## Hf3WO8 (Amm2)
MS2 results
remark: doubtful
N(E) within ~0.4 eV of EF: 0.366 states/eV per atom

## PbZnSSe (P-6m2)
rev-vdW-DF2 results
calculated density: 5.451 g/cm³
average nearest-neighbor distance ⟨dNN⟩: 2.523 angstrom
a: 4.021 angstrom
⟨dNN⟩ (Pb site, 3-fold coordination): 2.720 angstrom

## C2PdRb2 (P-3m1, trigonal)
AM05 results
atomic volume: 26.5 Å³/atom
measured: volume = 26.30 Å³/atom (diffraction)

## NbO4Y (P-4m2, tetragonal)
AM05 results
atomic volume: 11.3 Å³/atom
measured: NbO4Y (C2/c): volume = 12.36 Å³/atom (diffraction)

## CdInSeTe (P4/mmm, tetragonal), +4.5% uniaxial strain along [110], other dimensions held
PBE+D4 results
calculated bandgap: 0.00 eV

## AuP, sheet
HSEsol results
remark: doubtful: this k-mesh is coarse for a metal
E_vac − EF: 4.71 eV

## BaMnAu2 (P4/mmm)
LDA results
N(E) within ~0.2 eV of EF: 0.678 states/eV per atom
Fermi velocity averaged over the Fermi surface: 4.615 10⁵ m/s
spin polarisation of the electronic states near the Fermi level: -43.15 %
largest single-site spin moment (m_max): 3.895 Bohr magnetons

## B2Te5 (I4/m, tetragonal)
RPBE results
electron effective mass: 0.53 m0

## CuTe (Fm-3m, cubic)
rev-vdW-DF2 results
bulk elastic modulus: 77 GPa

## O6Pb2TiZr (Pmm2, orthorhombic)
PBE results
calculated bandgap: 2.40 eV

## MoSe8Sn3 (P-3m1, trigonal)
rev-vdW-DF2 results
N(E) within ~0.4 eV of EF: 0.360 states/eV per atom

## Ga2MnO6Si (P-6m2, hexagonal)
PBE results
net magnetic moment μ: 0.45 μB/atom

## BN2Sc (R3m, rhombohedral)
RPBE results
remark: doubtful
harmonic average of the effective mass of holes over crystal directions: 2.983 m0

## NbRu2Si2Zr (Pm, monoclinic), at 2 GPa
r2SCAN results
N(E) within ~0.4 eV of EF: 0.565 states/eV per atom

## LuO3Y (Pm-3m, cubic)
PBEsol results
atomic volume: 14.4 Å³/atom

## AlGaInO6Sc (R3, rhombohedral), -2.25% biaxial strain in the (0001) plane
HSE06 results
calculated bandgap: 4.99 eV

## 4H-CSi (P6_3mc, hexagonal), +2% uniaxial strain along [0001]
PBE results
mean ε_trans: -0.157 %

## HfTi3 (Imm2, orthorhombic), +2.4% uniaxial strain along [100], other dimensions held
r2SCAN results
N(E) within ~0.2 eV of EF: 0.935 states/eV per atom
Fermi velocity averaged over the Fermi surface: 3.001 10⁵ m/s

## AlInO5Zn2 (P6_3/mmc, hexagonal)
r2SCAN results
a: 3.249 angstrom
c-axis length: 22.34 angstrom
calculated density: 5.732 g/cm³
average nearest-neighbor distance ⟨dNN⟩: 1.947 angstrom
measured: a = 3.295, c = 22.56 Å ((1,2)-type)

## Ti2VCN2 (C2/m), -0.5% biaxial strain in the (100) plane
CHGNet 0.3.0 (machine-learned potential) results
atomic volume: 9.4 Å³/atom

## ClIIn2 (Amm2, orthorhombic), +0.75% uniaxial strain along [010]
rev-vdW-DF2 results
calculated bandgap: 0.98 eV

## LiP5YZn6 (I4mm, tetragonal), at 0.5 GPa
LDA results
N(E) within ~0.4 eV of EF: 0.233 states/eV per atom

## Cu2GaInS4 (I-4, tetragonal)
MACE-MPA-0+D3(BJ) (machine-learned potential) results
formation energy per atom: -0.60 eV/atom

## K2Pb2Se5 (C2/c, monoclinic)
LDA results
atomic volume: 27.2 Å³/atom